OFR2 predicts that FeCo4Mn (P6/mmm) (remark: doubtful) has a total magnetic moment per atom of 0.7 μ_B/atom. LDA predicts that L12 CoPt3 (under +1.2% shear between [110] and [001]) has a total magnetic moment per atom of 0.6 μ_B/atom. Experimentally, unstrained Co0.25Pt0.75 (Pm-3m) has a saturation moment per atom of 0.61 μB. r2SCAN+rVV10 gives RbFeSe2 (C2/c, #15) (under biaxial strain of +1.6% in the (010) plane) a total magnetic moment per atom of 0.0 μ_B/atom. PBEsol predicts that ZrIrCoAl (F-43m, #216) (+2.4% biaxial (001) strain at constant perpendicular cell length) has a total magnetic moment per atom of 0.2 μ_B/atom. PBEsol gives PtNi2 (Cmcm) a total magnetic moment per atom of 0.6 μ_B/atom. PBEsol gives TiAg (Pmma, #51) (under biaxial strain of +1.2% in the (010) plane) a total magnetic moment per atom of 0.1 μ_B/atom. r2SCAN predicts that Cu2InFeSe4 (I-42m, #121) has a total magnetic moment per atom of 0.6 μ_B/atom. optPBE-vdW gives Ti3Co2Cu (P4/mmm, #123) a total magnetic moment per atom of 0.2 μ_B/atom.